* Cs2 Li1 S4 V1 (Fddd, #70), +2.4% axial strain in the [010] direction: GGA-PBEsol lattice constant a 5.786 Å, lattice constant b 13.96 Å, lattice constant c 23.81 Å, density 3.122 g/cm³, mean distance to the nearest neighbour 2.516 Å, shortest distance from Cs to its first shell of neighbours 3.506 Å [lab value: Cs2 Li1 S4 V1 (Fddd): a = 5.832, b = 13.61, c = 24.177 Å (diffraction, on the paper's own axes)]
* C6 Si5 Sn1 (P3m1, #156), ε_biax = +2.4% in the (0001) plane, all other strains zero: HSE06@PBE calculated band gap 1.98 eV
* Cd2SrIrO6 (Fm-3m): MACE-MPA-0 (machine-learned potential) energy of formation -1.09 eV per atom
* As2S2Te (I41md), on the lattice of Ga2S2Te: vdW-DF2 density of states within about 0.2 eV of the Fermi level 0.373 states/eV per atom
* Al4PAs3 (P-4m2): GGA-PBEsol hole mass (harmonic mean over directions) 0.280 m_e, shear modulus (Hill average) 40.91 GPa, Young's modulus (Hill average) 104.0 GPa, elastic constant C11 138.7 GPa, elastic constant C12 31.75 GPa
* Co1 Cu1 Ni1 (I4mm, #107), under biaxial strain of -1% in the (100) plane: EAM (force field) volume 11.1 Å³ per atom
* w-BN, under biaxial strain of +1% in the (10-10) plane: GGA-PBE (remark: without LO-TO splitting) top optical phonon 1097 cm⁻¹ [lab value: unstrained BN (hexagonal, AA' stacking, P63/mmc): highest zone-centre phonon = 1367 cm⁻¹ (infrared spectroscopy)]
* tausonite (SrTiO3), ε_biax = +4.5% in the (001) plane, all other strains zero: GGA-PBEsol calculated band gap 1.60 eV [lab value: unstrained SrTiO3 (perovskite, Pm-3m): band gap = 3.3 eV]
* Li1 Sb1 Te2 (P-3m1, #164), -3% strain along the [0001] axis, no transverse cell relaxation: vdW-DF-cx lowest optical phonon at the zone centre (negative if imaginary) 73.31 cm⁻¹
* GaAlP2 (Pmc21), +3.38% shear strain between [010] and [001]: MACE-MPA-0 (machine-learned potential) energy relative to the unstrained cell 2.682 meV/atom, shear stress 1.211 GPa
* Al1 N6 Sc5 (C2/m, #12), under biaxial strain of +2% in the (001) plane: SevenNet-0 (machine-learned potential) volume 11.3 Å³ per atom
* ferroelectric orthorhombic ZrO2, +1.6% axial strain in the [001] direction: r2SCAN+rVV10 (remark: doubtful) mean electron mass 1.28 electron masses
* As3 B4 N1 (R3m, #160): GGA-PBEsol density of states within about 0.2 eV of the Fermi level 0.032 states/eV per atom
* B1 Ga1 P2 (P-4m2, #115): revPBE lowest optical phonon at the zone centre (negative if imaginary) 164.9 cm⁻¹
* antifluorite Mg2Sn: LDA shear modulus (Hill average) 29.29 GPa, Young's modulus (Hill average) 73.47 GPa, elastic constant C11 83.77 GPa, elastic constant C12 32.81 GPa, elastic constant C44 32.15 GPa, Poisson's ratio (Hill average) 0.254 [lab value: shear modulus = 34.2 GPa (Voigt average from measured stiffnesses), C11 = 82.4 GPa (300 K), C12 = 20.8 GPa (sound velocities), C44 = 36.6 GPa]
* C4 Ge1 Pb5 (R3m, #160): GGA-PBEsol volume 20.7 Å³ per atom
* NbW3S8 (P-6m2): PBE+D3(BJ) energy of formation -1.01 eV per atom
* Mn3 Ni8 Pt1 (P4/mmm, #123): GGA-PBE density of states within about 0.4 eV of the Fermi level 1.002 states/eV per atom, spin polarisation near the Fermi level 0.15 %, largest spin moment on one atom 3.381 μB
* O5 Ta2 (Pmmn, #59), under biaxial strain of -2.25% in the (100) plane: HSE06@PBE calculated band gap 3.93 eV [lab value: unstrained O5 Ta2 (phase not stated): band gap = 4.2 eV (300 K)]
* hcp Ir: GGA-PBEsol density of states within about 0.2 eV of the Fermi level 1.142 states/eV per atom, mean Fermi velocity 5.712 10⁵ m/s
* Ge1 Si2 (Cm, #8), +1% axial strain in the [100] direction: Tersoff (force field) volume 21.0 Å³ per atom
* O5 Te1 Zr1 (Amm2, #38): GGA-PBEsol volume 14.5 Å³ per atom
* O1 Ti1 (P6_3/mmc, #194): LDA density 5.793 g/cm³, mean distance to the nearest neighbour 2.105 Å, lattice constant a 2.798 Å, lattice constant c 5.400 Å, shortest distance from Ti to another atom 2.105 Å [lab value: O1 Ti1 (cubic, Fm-3m): density = 4.93 g/cm³]
* Ag1 Li3 (Fm-3m, #225): PET-MAD-S 1.6 (machine-learned potential) bulk modulus 26 GPa